Within DFT-r2SCAN, KY2AgO5 (P4/mbm) is found to have a compression modulus of 127 GPa.

Within r2SCAN+rVV10, Ca2C3 (C2/m) is found to have a compression modulus of 88 GPa. In experiments on Ca2C3 (C2/m), the bulk modulus is 84 GPa (monoclinic C2/m, synchrotron powder XRD on decompression).

Hf3Si4Se2 (I4/mmm) was studied in r2SCAN+rVV10, where its compression modulus equals 102 GPa.

Within DFT-PBEsol, V2CP2 (P6_3/mmc) is found to have a compression modulus of 199 GPa.

Within DFT (LDA), LiCa2Os3 (P6_3/mmc) is found to have a compression modulus of 138 GPa.

MgAl2ZrN4 (R-3m) was studied in DFT-r2SCAN, where its compression modulus equals 189 GPa.

Within DFT-r2SCAN, Nd2HfBO2N3 (Pnma) is found to have a compression modulus of 171 GPa.

VSi2 (vanadium disilicide) (Cmcm) was studied in DFT-PBEsol, where its compression modulus equals 159 GPa. Experimentally, VSi2 (P6222) has a bulk modulus of 167.2 GPa (single crystal, Hill average of measured single-crystal elastic constants).